{"compound": "RhPtO4", "space_group": "Cmmm", "system": "under uniaxial strain of +0.75% in the [010] direction", "method": "MACE-MPA-0 (machine-learned potential)", "mean atomic volume [Å³/atom]": 11.2}
{"compound": "TaW4CN4", "space_group": "P-6m2", "method": "r²SCAN", "remark": "doubtful: the k-mesh, or the interpolation on it, may be too coarse", "electronic DOS in a window of about ±0.2 eV centered on the Fermi energy [states/eV per atom]": 0.369}
{"compound": "ordered W0.5Mo0.5", "space_group": "Cmme", "system": "+0.75% biaxial strain parallel to (001)", "method": "EAM (force field)", "mean atomic volume [Å³/atom]": 15.9}
{"compound": "YSc2InN4", "space_group": "P2/m", "system": "under uniaxial strain of -0.5% in the [001] direction", "method": "PBEsol", "hole effective mass mh* harmonically averaged over directions [m_e]": 0.389, "energy difference ΔE with respect to the unstrained lattice [meV/atom]": 0.310, "uniaxial stress σ (positive in tension) [GPa]": -1.719}
{"compound": "Pb2HfTiO6", "space_group": "P4mm", "system": "+0.75% biaxial strain parallel to (100)", "method": "r²SCAN", "hole effective mass mh* harmonically averaged over directions [m_e]": 0.569, "energy difference ΔE with respect to the unstrained lattice [meV/atom]": 1.058, "mean biaxial stress (tension positive) [GPa]": 1.645}
{"compound": "Mg2ScAl3O8", "space_group": "R-3m", "method": "MACE-MPA-0 (machine-learned potential)", "enthalpy of formation [eV/atom]": -3.16}
{"compound": "MgZrO3", "space_group": "R3c", "method": "PBE", "density [g cm⁻³]": 4.618, "average distance from each atom to its closest neighbor [Å]": 2.051, "lattice parameter along the a axis [Å]": 5.325, "c [Å]": 14.37, "mean bond length between the Zr site and its 6 nearest neighbours [Å]": 2.129}
{"compound": "beta-silicon nitride", "system": "under uniaxial strain of -1% in the [1-100] direction", "method": "PBE", "hole effective mass mh* harmonically averaged over directions [m_e]": 1.029, "energy difference ΔE with respect to the unstrained lattice [meV/atom]": 1.037, "uniaxial stress σ (positive in tension) [GPa]": -3.094}
{"compound": "RuCoAl2", "space_group": "P4/mmm", "method": "PBEsol", "electronic DOS in a window of about ±0.2 eV centered on the Fermi energy [states/eV per atom]": 0.571, "mean carrier speed at the Fermi energy [10⁵ m/s]": 4.194}
{"compound": "NbBi2O6", "space_group": "Pbca", "system": "at p = 5 GPa", "method": "r²SCAN", "mean atomic volume [Å³/atom]": 12.8, "experiment": "NbBi2O6 (Pbca) at ambient pressure: volume = 13.63 Å³/atom (295 K, diffraction)"}
{"compound": "ZnTiIr2", "space_group": "Fm-3m", "method": "r2SCAN+SOC", "enthalpy of formation [eV/atom]": -0.78}
{"compound": "LaRh3", "space_group": "R-3m", "system": "at 12 GPa", "method": "PBEsol", "electronic DOS in a window of about ±0.4 eV centered on the Fermi energy [states/eV per atom]": 0.888}
{"compound": "HfSnSiGeTe8", "system": "free-standing 2D crystal", "method": "PBEsol", "ionization potential (IP) [eV]": 4.57}
{"compound": "HfSnC2", "space_group": "P3m1", "method": "PET-OMat-S (machine-learned potential)", "stiffness matrix element C44 [GPa]": 50.71, "isotropic Poisson ratio (VRH)": 0.315, "vL (polycrystal) [km/s]": 5.095, "transverse acoustic velocity vT in polycrystalline form [km/s]": 2.646, "Debye temperature from elastic constants [K]": 348.4}
{"compound": "InGa3AlP5", "space_group": "R3m", "method": "PBE", "density [g cm⁻³]": 3.831, "average distance from each atom to its closest neighbor [Å]": 2.397, "lattice parameter along the a axis [Å]": 3.954, "c [Å]": 48.58, "mean bond length between the P site and its 4 nearest neighbours [Å]": 2.425}
{"compound": "Tl (thallium)", "space_group": "Fm-3m", "method": "LDA", "remark": "doubtful", "total energy relative to the hexagonal close-packed (A3) phase [meV/atom]": 20.52}
{"compound": "Lu (lutetium)", "space_group": "P63/mmc", "method": "MACE-MPA-0 (machine-learned potential)", "lowest optical-branch frequency at the BZ center (negative for an imaginary mode) [cm^-1]": 52.51}
{"compound": "Zn4SSe3", "space_group": "Pmm2", "system": "at 6 GPa", "method": "rev-vdW-DF2", "longest Se–neighbour distance in the first coordination sphere [Å]": 2.566, "volume strain εV [%]": -11.69}
{"compound": "FeAs2S4", "space_group": "Pnma", "system": "at p = 3 GPa", "method": "HSEsol", "remark": "doubtful", "calculated Eg (direct) [eV]": 1.821}
{"compound": "rhombohedral lanthanum gallate", "space_group": "R-3c", "system": "under uniaxial strain of -0.75% in the [0001] direction", "method": "PET-OMat-S (machine-learned potential)", "mean atomic volume [Å³/atom]": 12.1, "experiment": "unstrained LaGaO3 (R-3c): volume = 11.91 Å³/atom (diffraction)"}
{"compound": "ordered IrGe0.25Si0.75", "space_group": "R3", "method": "LDA", "remark": "doubtful", "electronic DOS in a window of about ±0.2 eV centered on the Fermi energy [states/eV per atom]": 0.098}
{"compound": "CdGeI6", "system": "sheet, +0.8% biaxial strain in its plane", "method": "PBE", "ionization potential (IP) [eV]": 5.98}
{"compound": "Sr3MnAlO6", "space_group": "C2/c", "method": "PBE+U", "lattice parameter along the a axis [Å]": 8.608, "b [Å]": 9.737, "c [Å]": 7.335, "β (conventional cell) [deg]": 93.00}
{"compound": "MgNiO2", "space_group": "R-3m", "system": "+2.4% biaxial strain in the (0001) plane, other dimensions held", "method": "PBEsol", "calculated band gap Eg [eV]": 1.24}
{"compound": "La3Ag3Si2Ge", "space_group": "P-6", "system": "+0.5% biaxial strain parallel to (0001)", "method": "r²SCAN", "mean atomic volume [Å³/atom]": 23.2}
{"compound": "W2TiRuO8", "space_group": "Pm", "system": "+1% biaxial strain in the (001) plane", "method": "PBE", "electronic DOS in a window of about ±0.4 eV centered on the Fermi energy [states/eV per atom]": 0.428, "energy difference ΔE with respect to the unstrained lattice [meV/atom]": 1.909, "mean biaxial stress (tension positive) [GPa]": 2.647}
{"compound": "Mg8S4Se3Te", "space_group": "P3m1", "system": "+2.25% (0001) biaxial strain, out-of-plane dimension fixed", "method": "LDA", "average electron effective mass [m_e]": 0.19}
{"compound": "Pb8Sb4OH2", "space_group": "I4/mmm", "system": "lattice fixed to that of Ba8Sb4OH2", "method": "PBEsol", "average distance from each atom to its closest neighbor [Å]": 2.592, "Pb-site bond distance averaged over the first neighbor shell [Å]": 2.577}
{"compound": "NbSiC2", "space_group": "P63mc", "method": "PBE", "electronic DOS in a window of about ±0.2 eV centered on the Fermi energy [states/eV per atom]": 0.428}
{"compound": "ordered Ga0.5Al0.5N", "space_group": "P3m1", "system": "+1% biaxial strain parallel to (0001)", "method": "HSE06@PBE", "calculated Eg (direct) [eV]": 3.775}
{"compound": "Li3Nb2Ir3B", "space_group": "R3m", "method": "PBEsol", "enthalpy of formation [eV/atom]": -0.14}
{"compound": "BaMnO3", "space_group": "R3m", "system": "+4.5% biaxial strain in the (0001) plane", "method": "PBEsol", "mean atomic volume [Å³/atom]": 13.4, "experiment": "unstrained BaMnO3 (P63/mmc): volume = 13.54 Å³/atom (diffraction)"}